Calculated properties

| formula | symmetry | case | functional | remark | result | measured |
|---|---|---|---|---|---|---|
| triclinic AuSeBr | P-1 | - | rVV10 | - | volume 28 A^3/atom | AuSeBr (Pnma): volume = 25.44 Å³/atom (diffraction) |
| tetragonal CuAgB₂S₄ | I-4 | (100) biaxial strain, ε = +2.4% | r²SCANh | - | volume 15 A^3/atom | - |
| hexagonal diamond Sn | P63/mmc | - | PBEsol+D3(BJ)+SOC | - | theoretical band gap E_g 0.0 eV | Sn (α): band gap = 0.0 eV (300 K, direct) |
| rhombohedral In₃GaPAs₃ | R3m | - | DFT-PBEsol | - | volume 26 A^3/atom | - |
| BaPd2Ga | R-3m | - | DFT-r2SCAN | - | electron-phonon resistivity at 300 K 26 μΩ cm | - |
| trigonal HfNbN₂ | P-3m1 | - | OFR2 | doubtful: it includes the strain energy of another functional's geometry | formation energy -1.7 eV atom⁻¹ | - |
| hexagonal CrSi₂ | - | - | DFT-r2SCAN | without LO-TO splitting | highest optical phonon frequency at Γ 491 cm^-1 | highest zone-centre phonon = 456 cm⁻¹ (the highest Raman-active mode, at 295 K, by Raman spectroscopy, on a single crystal) |
| tetragonal CdAg | I4₁/amd | - | WC | - | theoretical band gap E_g 0.0 eV | CdAg (Pm-3m): band gap = 0 eV (metallic, no gap) |
| cubic CrTiCoSi | F-43m | - | DFT-r2SCAN | doubtful: the run may have ended in a false, metastable or unconverged electronic or spin state | net spin moment 1.2 Bohr magnetons per atom | - |
| trigonal Pt₂CuGa₂ | P-3m1 | - | HISS | - | volume 16 A^3/atom | - |
| monoclinic MgVO₂ | C2/m | +1% uniaxial strain parallel to [100] | PBEsol+U | - | largest atomic spin magnetic moment 2.617 Bohr magnetons | - |
| orthorhombic In₅NP₄ | Imm2 | - | PET-MAD-S 1.6 (machine-learned potential) | - | Hill shear modulus 34.42 GPa; aggregate Young's modulus Y (VRH) 89.32 GPa; ν_VRH 0.297; empirical-model Hv 5.197 GPa; polycrystalline longitudinal elastic wave velocity v_l 4.852 km s⁻¹; polycrystalline transverse sound velocity 2.605 km s⁻¹ | - |
| tetragonal Ba₂NbS₂Se₂ | I4/mmm | - | DFT-HSE06 | - | formation energy -1.8 eV atom⁻¹ | - |
| orthorhombic ZnY₂O₄ | Cmcm | - | vdW-DF-cx | - | volume 13 A^3/atom | - |
| orthorhombic GeSe | - | -1% uniaxial strain parallel to [010] | DFT (LDA) | - | volume 22 A^3/atom | unstrained GeSe (Pnma): volume = 22.91 Å³/atom (diffraction) |
| rhombohedral NaFe₂IO₆ | R3 | - | HISS | - | single-crystal elastic constant C13 24.79 GPa; single-crystal elastic constant C33 104.3 GPa; single-crystal elastic constant C44 15.15 GPa; largest atomic spin magnetic moment 4.138 Bohr magnetons; ν_VRH 0.341; polycrystalline longitudinal elastic wave velocity v_l 4.807 km s⁻¹ | - |
| tetragonal rutile SnO₂ | - | - | DFT-PBEsol | - | elastic Debye temperature θ_D 516.4 K | Debye temperature = 563 K (rutile) |
| tetragonal TaRh | P4/mmm | - | rMS-RPBEl | - | formation energy -0.5 eV atom⁻¹ | - |
| tetragonal ZrTe | I4₁md | - | DFT-r2SCAN | - | volume 24 A^3/atom | ZrTe (P-6m2): volume = 23.63 Å³/atom (diffraction) |
| ZnTe | P6422 | - | DFT-PBEsol | - | relative energy vs. the sphalerite-type polymorph 125.9 meV atom⁻¹ | - |
| MgZn4SeTe4 | Imm2 | on the lattice of CdZn4SeTe4 | DFT-HSE06 | - | theoretical band gap E_g 2.2 eV | - |
| tetragonal Hf₂TiNbGe₂ | P-4m2 | - | DFT (LDA) | - | volume 17 A^3/atom | - |
| monoclinic InZn | C2/m | - | DFT-PBEsol | - | ⟨d_NN⟩ (Zn site, 12-fold coordination) 3.085 Å | - |
| NbIn3 | Fmmm | - | HSE12s | - | theoretical band gap E_g 0.0 eV | - |